Computed values

When CrP (Pnma) is measured, the volume is 12.47 Å³/atom (diffraction). When CrP (F-43m) is calculated with MACE-MPA-0 (machine-learned potential), the average volume per atom is 19 Å³ per atom. Measurements on unstrained Ag (Fm-3m) find a volume of 16.87 Å³/atom (diffraction). We ran SCC-DFTB (tight binding) on silver ([110] axis strained uniaxially by +3.6%) and found that its average volume per atom is 19 Å³ per atom. When Cr3Si-type AlMo₃ is calculated with EAM (force field), the average volume per atom is 16 Å³ per atom. When Al₂GaSb₃ (#119) ([001] axis strained uniaxially by +1%) is calculated with DFT (PBEsol), the average volume per atom is 29 Å³ per atom. When ditantalum nitride (#162) is calculated with DFT (PBE), the average volume per atom is 13 Å³ per atom. When NiPdFe (#44) is calculated with DFT (PBEsol), the average volume per atom is 12 Å³ per atom. When NbBiLi₂O₆ (#148) is calculated with PET-OMAD-S (machine-learned potential), the average volume per atom is 11 Å³ per atom. We ran DFT (LDA) on K₂S₂O₄ClF (#6) ([100] axis strained uniaxially by -1%) (remark: doubtful: it relaxed to a cell whose proportions differ from the given one's by over 8%) and found that its average volume per atom is 17 Å³ per atom.